Calculated properties

According to PBE+D3(BJ), ZrWS3Te in P3m1 has a volume of 20 A^3/atom. At the DFT-r2SCAN level, BeLiAs in P6_3/mmc shows a volume of 16 A^3/atom. In the lab, BeLiAs (P4/nmm) shows a volume of 14.57 Å³/atom (diffraction). According to GFN1-xTB (tight binding), InGa2N3 in I-4m2 has a volume of 14 A^3/atom. According to DFT-r2SCAN, W2Ta2CN3 in Imm2 (under uniaxial strain of +2.4% in the [100] direction) has a volume of 11 A^3/atom.